Computed values

- S3 Se1 Te2 Zr3 (#157): rVV10 shear modulus (Hill average) 19.92 GPa, Young's modulus (Hill average) 49.63 GPa, elastic constant C11 97.18 GPa, elastic constant C12 22.54 GPa, elastic constant C13 11.31 GPa, elastic constant C33 39.32 GPa
- F6 N1 O2 Ru1 (#65): HSE06+D3(BJ) shear modulus (Hill average) 8.58 GPa, Young's modulus (Hill average) 21.67 GPa, largest spin moment on one atom 1.885 μB, Poisson's ratio (Hill average) 0.263
- ordered Sc0.5In0.5N (#25): TASK calculated smallest direct gap 2.356 eV
- Pb1 Se5 Sn4 (#166): r2SCAN meta-GGA (remark: without LO-TO splitting) highest zone-center phonon 158 cm-1
- PbSi9 (Imm2): HSE06 hybrid DFT (remark: doubtful) calculated band gap 0.29 eV
- F2 Sr2 Te2 Zn1 (#115): TM (remark: doubtful) hole mass (harmonic mean over directions) 0.603 m_e
- Ag1 Bi1 Ca1 Sr1 (#216): r2SCAN meta-GGA (remark: without LO-TO splitting) highest zone-center phonon 143 cm-1
- Al1 Au1 Cd2 Se4 (#121), on the lattice of AgCd2AlSe4: LDA (VWN) calculated band gap 0.00 eV
- Ag2Cu2TiSe4 (I-42m): HSE06 hybrid DFT density 5.681 g/cm³, mean distance to the nearest neighbour 2.474 Å, lattice constant a 5.793 Å, lattice constant c 12.31 Å, mean distance from the Se site to its 5 nearest neighbours 2.537 Å
- Mo1 Nb3 Ta2 (#38): r2SCAN meta-GGA electron-phonon coupling constant λ 0.936, electrons' mean free path at 300 K 3.405 nm
- ScInZr2C4 (Cmmm): optB88-vdW volume 13.3 Å³/atom
- Cu3Au-type TiIr3, at 10 GPa: r2SCAN meta-GGA lattice constant a 3.814 Å, density 18.70 g/cm³, mean distance to the nearest neighbour 2.697 Å, shortest distance from Ti to its first shell of neighbours 2.697 Å, longest distance from Ti to its first shell of neighbours 2.697 Å, change in volume -2.882 % [experimental value: TiIr3 (L1_2, Pm-3m) at ambient pressure: a = 3.847 Å]
- CsSnFBr2 (P21/m): r2SCAN meta-GGA (remark: doubtful) hole mass (harmonic mean over directions) 1.138 m_e
- Mo1 Nb3 (#63): DFT (PBEsol) resistivity at 300 K 12.9 μΩ cm
- RbH (P63/mmc): DFT (PBEsol) highest zone-centre vibration of the computed cell 759.8 cm⁻¹
- NiFeS2 (P-4m2): r²SCAN+SOC magnetic moment 0.20 μB/atom
- As1 Au1 Sb1 (#156): DFT (PBEsol) lowest optical phonon at the zone centre (negative if imaginary) 73.47 cm⁻¹
- Nb1 O10 P2 Sb1 (#99): r2SCAN meta-GGA lowest optical phonon at the zone centre (negative if imaginary) -86.28 cm⁻¹, mean electronic relative permittivity 3.693, long-wavelength refractive index (mean over directions) 1.922, birefringence (extraordinary less ordinary index) 0.016
- Ag2 Cd1 Cl6 Sn1 (#146): MS1 calculated smallest direct gap 3.049 eV
- Ge1 K4 P4 Si1 (#23): r2SCAN meta-GGA lattice constant a 6.216 Å, lattice constant b 6.871 Å, lattice constant c 13.02 Å, density 2.276 g/cm³, mean distance to the nearest neighbour 2.711 Å, shortest distance from Ge to its first shell of neighbours 2.347 Å
- Al4 As3 Bi2 In1 (#44): PET-OMAD-S (machine-learned potential) bulk modulus 52 GPa
- Mg1 Mn1 Pt2 (#47), +0.75% uniaxial strain along [110]: PBEsol+DMFT largest lasting moment of a d shell in the paramagnet 3.962 μB, largest instantaneous moment of a d shell 4.053 μB
- ε-Ti2N (#136), +0.75% uniaxial strain along [110]: PET-OMat-S (machine-learned potential) volume 12.5 Å³/atom [experimental value: unstrained Ti2N (P42/mnm): volume = 12.37 Å³/atom (diffraction)]
- Ge1 Hg1 K2 Se4 (#121): DFT (PBEsol) volume 27.0 Å³/atom